First-principles data

| formula | space group | system | theory | remark | highest Γ-point phonon frequency [cm^-1] | expt. |
|---|---|---|---|---|---|---|
| LaH2I | P-3m1 | - | HSE06+D3 | without LO-TO splitting | 1058 | - |
| YNiZn4 | R3m | on the lattice of YPdZn4 | r²SCAN | without LO-TO splitting | 247 | - |
| Ta2AlC MAX phase | P6_3/mmc | - | SevenNet-0 (machine-learned potential) | without LO-TO splitting | 599 | - |
| Hf2ZrRh | P4/mmm | +1.6% uniaxial strain along [110] | HSE | without LO-TO splitting | 184 | - |
| LuSc2N | R-3m | - | MACE-MPA-0 (machine-learned potential) | without LO-TO splitting | 416 | - |
| CsLiGeF6 | P312 | -1.5% biaxial strain in the (0001) plane | r²SCAN | without LO-TO splitting | 614 | - |
| CdBiSbF8 | Cm | - | r2SCAN+D3(BJ) | doubtful; without LO-TO splitting | 547 | - |
| Nb3Mo | Immm | - | HSE | without LO-TO splitting | 242 | - |
| Sr3Se2Te | P-3m1 | - | PET-OMat-S+D3(BJ) (machine-learned potential) | without LO-TO splitting | 178 | - |
| AuCuF6 | R-3 | - | r²SCAN | without LO-TO splitting | 556 | - |
| Ga4InAs5 | I-4m2 | - | GGA-PBEsol | without LO-TO splitting | 268 | - |
| AgNi2VS4 | P-42m | +2.4% uniaxial strain along [110], other dimensions held | r²SCAN | without LO-TO splitting | 441 | - |
| AgInSn | P63mc | - | PET-OMat-S (machine-learned potential) | without LO-TO splitting | 123 | - |
| dimanganese boride (Mn2B) | I4/mcm | - | BLYP | without LO-TO splitting | 573 | - |
| MgAg2GeO4 | I-4 | - | r²SCAN | without LO-TO splitting | 770 | - |
| beryllium selenide (BeSe) | P4/nmm | +1% uniaxial strain along [100], other dimensions held | HSE06+D3 | without LO-TO splitting | 628 | BeSe (F-43m): highest zone-centre phonon = 501 cm⁻¹ (film, Raman scattering) |
| ZrInSeS | R3m | - | MACE-MPA-0 (machine-learned potential) | without LO-TO splitting | 268 | - |
| OsCu5 | Cmmm | - | r²SCAN | without LO-TO splitting | 245 | - |
| LaAuSn | P63mc | -2% biaxial strain in the (0001) plane | r²SCAN | without LO-TO splitting | 168 | - |
| Cd3MgS2Te2 | P3m1 | at 6 GPa | HSE | without LO-TO splitting | 412 | - |
| LiIn2AsTe2 | I-4m2 | - | BEEF-vdW | without LO-TO splitting | 335 | - |
| HfWS2Te2 | P3m1 | - | r2SCAN+rVV10 | without LO-TO splitting | 367 | - |
| Sn3Se2 | I4/mmm | - | r2SCAN+rVV10 | without LO-TO splitting | 145 | - |
| MgAlGaSnAs4 | I-4 | at 3 GPa | HSE | without LO-TO splitting | 356 | - |
| scandium sesquiselenide (Sc2Se3) | C2/c | - | r²SCAN | without LO-TO splitting | 310 | - |
| rutile MoO2 | P42/mnm | - | HSE | doubtful: the cells may be in different spin or electronic states, so their differences needn't come from the stated change; without LO-TO splitting | 587 | MoO2 (monoclinic, P21/c): highest zone-centre phonon = 740 cm⁻¹ (film, Raman spectroscopy) |
| Li2MgHgF6 | R3 | +2% uniaxial strain along [0001] | r²SCAN | without LO-TO splitting | 448 | - |
| Sb2S2Te | R3m | - | LDA | without LO-TO splitting | 246 | - |
| Ti3Mo2 | R-3m | - | SevenNet-0 (machine-learned potential) | without LO-TO splitting | 176 | - |
| Hg3S2Te | R3m | - | PET-OMAD-S (machine-learned potential) | without LO-TO splitting | 274 | - |
| PdPtSe2 | Pmmm | - | GGA-PBEsol | without LO-TO splitting | 279 | - |
| Ti2NbV2Fe | C2/m | -4.5% biaxial strain in the (100) plane, other dimensions held | GGA-PBEsol | without LO-TO splitting | 451 | - |